First-principles data

r2SCAN with the coupling to phonons run on Ti5ZnB4N [Pmmm] finished: Sommerfeld coefficient γ in r2SCAN = 11.76 mJ/(mol K²)
r2SCAN's bands fitted to HSE06's (with spin-orbit coupling) run on ZrPtSi [F-43m], temperature: 300, bands: hse06, carriers: holes, doping: 19 finished: band gap of the bands used, in HSE06 with spin-orbit coupling = 1.60 eV
a photodiode's simulation (drift-diffusion, with HSE06's gap and AMSET on r2SCAN's bands) run on tetragonal MgGa₂SiAs₄ [I4̄, No. 82], wavelength: 670, thickness: 2500, diameter: 30, bias: 5, gap: HSE06, bands: semilocal finished: photodiode bandwidth = 22.12 GHz, quantum efficiency at 670 nm = 100 %, bandwidth-efficiency product = 22.11 GHz, saturation current density = 2026.0 A/cm²
r2SCAN+U run on monoclinic FeAl(BO₃)₂ [C2, No. 5] finished: formation energy = -2.5 eV/atom
optB86b-vdW run on hexagonal In₂Te₃ [P6₃mc, No. 186] finished: volume = 31 Å³/atom; vs observed: In2Te3 (F-43m): volume 35.18 Å³/atom (diffraction)
r2SCAN run on cubic Ba₈Zr₇TiO₂₄ [Pm3̄m, No. 221] finished: bulk modulus = 165 GPa
evGW0 from r2SCAN run on zinc-blende BP [F4̄3m, No. 216] finished: least direct gap by evGW0 = 4.61 eV; vs observed: BP (F-43m): smallest direct gap 4.25 eV (film, photo- and electroreflectance)
PBEsol run on Mg3Pd6Sn [P4/mmm], (115) surface finished: work function = 4.5 eV
HSE06 run on MgNi3O7 [R-3] finished: calculated least direct gap = 2.95 eV
r2SCAN run on rhombohedral Lu₂ZnS₄ [R3̄m, No. 166] finished: bulk modulus = 75 GPa
Boltzmann equation in PET-MAD, on a structure that the potential relaxed and DFT didn't run on tetragonal LiZnAuSnTe₄ [I4̄, No. 82], temperature: 300 finished: mean width of the phonons, as a share of their frequency, at 300 K by the Boltzmann equation in a learned potential = 20.54 %
derived from perturbation theory for the dielectric response (r2SCAN) run on monoclinic CaSnTe₂ [Pm, No. 6] finished: largest principal refractive index = 4.72, mean Born charge of Sn = 6.32 e
vdW-DF-cx run on orthorhombic BiSn₂Te₃ [Cmcm, No. 63] finished: volume = 31 Å³/atom
r2SCAN+rVV10 run on orthorhombic AlSiP₃ [Pnma, No. 62] finished: volume = 18 Å³/atom; vs observed: volume 17.61 Å³/atom (diffraction)
HSE06 run on cubic Pb₂Dy₂O₇ [Fd3̄m, No. 227] (remark: 4f levels left out) finished: calculated band gap = 2.3 eV
r2SCAN run on tetragonal FeIr₈ [I4/mmm, No. 139] finished: shear modulus = 205 GPa, Young's modulus = 512 GPa
r2SCAN+D4 run on TaNbSi4P8 [Pm] finished: shear modulus = 37 GPa, Young's modulus = 89 GPa
HSE06 run on TlPd2Se3 [P-3m1] finished: calculated least direct gap = 0.45 eV
perturbation theory (r2SCAN) run on YGeSbTe4 [Pnma], temperature: 900, bands: hse06, carriers: holes, doping: 19 finished: electronic permittivity, as AMSET was given it = 21.3
strained cells' levels (r2SCAN, without spin-orbit coupling) run on cinnabar-type HgSe [P3121], temperature: 600, bands: hse06, carriers: electrons, doping: 19 finished: electrons' deformation potential = 1.6 eV
r2SCAN run on monoclinic Zn₂Pt₂GeO₈ [C2/m, No. 12] finished: net magnetic moment = 0.0 μB/atom
r2SCAN with the gap of HSE06, with independent particles run on rhombohedral SrZnOS [R3m, No. 160] finished: film's extinction coefficient k at 193 nm = 0.96, film's refractive index n at 193 nm = 2.59
G₀W₀@r2SCAN, before the exciton run on monoclinic Tl₂Ta₃NbO₁₁ [C2/c, No. 15] finished: calculated band gap by G0W0, before the exciton = 3.52 eV
r2SCANh run on zinc-blende InP [F4̄3m, No. 216] finished: volume = 26 Å³/atom; vs observed: volume 25.41 Å³/atom (diffraction)